Calculations on Ba2V2Te2O11 (P2_1/m) with LAK yield a volume of 17 Å³/atom. In the lab, it shows a volume of 16.18 Å³/atom (293 K, diffraction).
Calculations on filled skutterudite LaFe4Sb12 with optB88-vdW yield a volume of 23 Å³/atom.
With revTPSS, we obtain for marcasite-type osmium diphosphide (Pnnm) a volume of 15 Å³/atom. When it is measured, the volume is 14.64 Å³/atom (diffraction).
With r²SCAN+rVV10, we obtain for defect chalcopyrite zinc thiogallate (I-4) a volume of 21 Å³/atom.
Calculations on antifluorite lithium sulfide with AM05 yield a volume of 15 Å³/atom. Experimentally, Li2S (Fm-3m) has a volume of 15.62 Å³/atom (diffraction).
Calculations on zincblende magnesium sulfide with PBE+D3 yield a volume of 22 Å³/atom. Experimentally, MgS (Fm-3m) has a volume of 17.61 Å³/atom (diffraction).
Calculations on potassium hexaboride (Pm-3m) with optB88-vdW yield a volume of 11 Å³/atom.
Calculations on lithium fluoride with r²SCAN+rVV10 yield a volume of 8 Å³/atom. Experiment gives LiF (Fm-3m) a volume of 8.17 Å³/atom (diffraction).